DFT results

When ferroelectric LiTaO3 (R3c) is calculated with PBE, the unit-cell edge length a is 5.193 angstrom, the c-axis length is 13.93 angstrom, the mass density is 7.226 g/cc, the mean nearest-neighbour (NN) spacing is 1.956 angstrom, the min. Li–1NN distance is 2.063 angstrom and the maximum first-shell Li–neighbour separation r_max is 2.314 angstrom. In the lab, it shows a = 5.153, c = 13.781 Å (diffraction) and a density of 7.45 g/cm³ (3m, single crystal).
When monoclinic Ge2InSbTe5 (Cm) is calculated with PBE, the unit-cell edge length a is 13.51 angstrom, the b lattice parameter is 6.091 angstrom, the c-axis length is 9.773 angstrom, the mass density is 5.767 g/cc, the mean nearest-neighbour (NN) spacing is 2.817 angstrom and the conventional unit cell angle β is 133.1 deg. As measured, Ge2InSbTe5 (trigonal, P-3m1) has a density of 6.4356 g/cm³ (X-ray density from lattice parameters).
We ran PBEsol on a 2D sheet of SbScSe2Te and found that its unit-cell edge length a is 3.979 angstrom, its mean nearest-neighbour (NN) spacing is 2.789 angstrom and its geometric thickness (center to center of the outermost atoms) is 6.715 angstrom.
We ran PBEsol on LaLuTa2O8 (C2) (-3.6% biaxial strain in the (100) plane) and found that its unit-cell edge length a is 6.999 angstrom, its b lattice parameter is 10.67 angstrom, its c-axis length is 4.893 angstrom, its mass density is 9.203 g/cc, its mean nearest-neighbour (NN) spacing is 1.966 angstrom and its min. O–1NN distance is 1.861 angstrom.